Simulation summary

ordered PbSe₀.₅Te₀.₅ (No. 25), uniaxial strain ε = +1.6% along [010] / LDA (remark: without LO-TO splitting) / highest zone-center phonon frequency 94 cm⁻¹
ordered AuMg₀.₅Zn₀.₅ (No. 123) / HSE06 / bulk modulus 103 GPa
InAl₃P₃Sb (No. 25), -3% isotropic strain within the (001) plane / HSE06 / lowest optical phonon at the zone centre (negative if imaginary) 63.91 cm⁻¹
ruthenium palladium silicide (Ru₅PdSi₄) (No. 123) / SevenNet-l3i5 (machine-learned potential) / lowest optical phonon at the zone centre (negative if imaginary) 23.13 cm⁻¹
ZnAl₂GeN₄ (No. 121) / HSE06 / calculated band gap 4.24 eV
indium pyrosilicate (No. 12), uniaxial strain ε = -2.4% along [010] / PBEsol / volume 11.9 Å³ per atom [measured: unstrained In2Si2O7 (C2/m): volume 11.89 Å³/atom (300 K, diffraction)]
cubic mercury(II) telluride (No. 216), +0.5% isotropic strain within the (110) plane / HSE06 / calculated band gap 0.00 eV [measured: unstrained HgTe (F-43m): band gap 0 eV (a semimetal, at an unstated temperature)]
RbGeP (No. 160) / r²SCAN+rVV10 / volume 26.5 Å³ per atom
KRbCl₂F₂ (No. 63) / HSE06 / calculated band gap 4.66 eV
TiRuNiZn (Pmmm), on the lattice of ScRuNiZn / optPBE-vdW / net magnetic moment 0.00 μB per atom
rubidium cadmium indium bromide (RbCdInBr₆) (No. 149) / SevenNet-l3i5 (machine-learned potential) / shear modulus (Hill average) 4.83 GPa / Young's modulus (Hill average) 12.70 GPa / elastic constant C11 24.13 GPa / elastic constant C12 12.72 GPa / elastic constant C13 6.14 GPa / elastic constant C33 13.28 GPa
diantimony trioxide (No. 14), -3.6% biaxial strain parallel to (010), zero out-of-plane strain / HSE06+D3(BJ) / calculated band gap 3.14 eV [measured: unstrained Sb2O3 (Fd-3m): optical gap 4.0 eV (roughly, for indirect transitions, at an unstated temperature, by optical measurements)]
3R-tungsten(IV) sulfide (No. 160), +1.5% shear deformation between [11̄00] and [112̄0] / PET-OMat-S+D3(BJ) (machine-learned potential) / energy relative to the unstrained cell 1.158 meV/atom / shear stress 1.402 GPa
LiCuIn₂TeSe₃ (No. 8) / HSE06 / calculated band gap 1.19 eV
In₄Al₂AsPSb₄ (No. 5) / r2SCAN / volume 30.2 Å³ per atom
tantalum niobium cobalt silicide (TaNb₃Co₄Si₄) (No. 215) / r2SCAN (remark: doubtful) / hole mass (harmonic mean over directions) 0.578 m_e
Al₂SiTe (No. 122) / PBEsol+D3(BJ) / calculated smallest direct gap 0.985 eV
RbSrCaO₆I (No. 146) / HSE06 / volume 16.2 Å³ per atom
TiCr2 (Fd-3m) / TM / calculated band gap 0.00 eV
Cu₂InBSe₄ (No. 82) / r2SCAN / transverse speed of sound in a polycrystal 2.382 km/s / elastic Debye temperature 289.3 K
Hg₇Se₆Te (No. 160) / r2SCAN / lowest optical phonon at the zone centre (negative if imaginary) 12.81 cm⁻¹
ordered Mg₀.₈Zn₀.₂O (No. 160) / PBEsol / shear modulus (Hill average) 44.30 GPa / Young's modulus (Hill average) 118.8 GPa / elastic constant C11 207.8 GPa / elastic constant C12 92.85 GPa / elastic constant C13 72.80 GPa
NaBi2TaO6 (R3), -3% biaxial strain in the (10-10) plane / SevenNet-l3i5 (machine-learned potential) / volume 14.5 Å³ per atom
Cu₂CdGeSe₃Te (No. 8), uniaxial strain ε = +0.5% along [010] / LDA / energy relative to the unstrained cell 0.130 meV/atom / uniaxial stress, positive in tension 0.331 GPa
cesium aluminum sulfide (CsAlS₂) (No. 15), uniaxial strain ε = +1.6% along [010] / PBEsol (remark: without LO-TO splitting) / highest zone-center phonon frequency 517 cm⁻¹
intermetallic V₃Mo₅ (No. 123), at p = 16 GPa / r2SCAN / lowest optical phonon at the zone centre (negative if imaginary) 74.23 cm⁻¹
ordered Si₀.₅Ge₀.₅ (No. 8), at p = 3 GPa / PET-OMAD-S (machine-learned potential) / volume 20.5 Å³ per atom
barium phosphide (Ba₂P) (No. 141) / GAM / density of states within about 0.2 eV of the Fermi level 0.753 states/eV per atom / shear modulus (Hill average) 9.92 GPa / Young's modulus (Hill average) 24.95 GPa / elastic constant C11 44.35 GPa / elastic constant C12 9.50 GPa / elastic constant C13 9.98 GPa
TaPtS₃Se (No. 156) / revTPSS / density of states within about 0.2 eV of the Fermi level 0.673 states/eV per atom
barium hafnium nitride (BaHfN₂) (No. 129) / HSE06 / calculated smallest direct gap 2.318 eV [measured: smallest direct gap 2.18 eV (298 K, diffuse reflectance)]
intermetallic NbAl₅ (No. 8) / r2SCAN / electron-phonon coupling constant λ 0.376 / electrons' mean free path at 300 K 10.94 nm
KGaSe2 (C2/c), +1.6% biaxial strain in the (001) plane / r2SCAN / static dielectric constant 8.1